Computed values

1. potassium thallium bismuth hydride (KTlBiH) in P3m1: DFT (LDA) theoretical band gap 0.16 eV
2. Mg5S4SnTe2 in P3m1: DFT-r2SCAN harmonic mean of the directional hole effective masses 0.528 m_0
3. intermetallic MgPd3 in P6_3/mmc: DFT-r2SCAN density of states within about 0.2 eV of the Fermi energy 0.951 states/eV per atom, G_VRH 29.21 GPa, aggregate Young's modulus Y (VRH) 81.98 GPa, second-order elastic constant C11 178.6 GPa, second-order elastic constant C12 141.7 GPa, second-order elastic constant C13 101.4 GPa
4. calcium scandate (CaSc2O4) in Pnma, at a pressure of 10 GPa: PET-MAD-S 1.6 (machine-learned potential) V/N 11.0 Å^3/atom; vs experiment: CaSc2O4 (Pnma) at ambient pressure: volume = 11.80 Å³/atom (diffraction)
5. Ag2AlGaS6Zn2 in P1: PET-OMAD-S+D3(BJ) (machine-learned potential) min. optical phonon freq. at Γ (imag. as negative) 42.28 cm^-1
6. La2YBiTe2 in Imm2, -2.4% uniaxial strain along [001]: DFT-r2SCAN lattice parameter a 4.615 Å, cell parameter along the b axis 6.473 Å, cell parameter along the c axis 13.34 Å, crystal density 6.923 g cm⁻³, ⟨d_NN⟩ 3.179 Å, shortest Te–X distance (X in the first shell) 3.129 Å
7. Ge6Se5Te in C2/m: DFT-r2SCAN V/N 23.5 Å^3/atom
8. 2H-aluminum phosphide, (0001) in-plane biaxial strain of -1.5%: CHGNet 0.3.0 (machine-learned potential) V/N 20.7 Å^3/atom
9. manganese gallium selenide (MnGa2Se4) in I-4, parallel (FM) spin order: DFT-HSE06 magnetic moment 0.71 μB/atom
10. F5SbSn in P1: rev-vdW-DF2 V/N 16.1 Å^3/atom
11. sodium copper manganese selenide (NaCuMnSe2) in Cm, (001) in-plane biaxial strain of -0.8%: DFT-r2SCAN longest Cu bond length in the first coordination shell 2.901 Å, ε_⊥ (normal to the (001) plane) 0.662 %
12. intermetallic CrIr2Ni9 in P4/mmm, cell parameters taken from CrFe2Ni9: DFT-HSE06 density of states within about 0.4 eV of the Fermi energy 0.405 states/eV per atom, spin polarization near E_F -29.79 %, largest atomic spin magnetic moment 3.288 μB
13. intermetallic RuZn2Cu4 in R3m: DFT-PBEsol density of states within about 0.2 eV of the Fermi energy 0.507 states/eV per atom
14. F6HgN6Zn2 in C2/m: rVV10 theoretical minimum direct energy gap 3.032 eV
15. Gd4PSnTe2 in P2/m: DFT-PBEsol formation energy per atom -1.35 eV atom⁻¹
16. beryllium mercury zinc selenide (Be3HgZn3Se7) in R3m: SevenNet-0 (machine-learned potential) formation energy per atom -0.61 eV atom⁻¹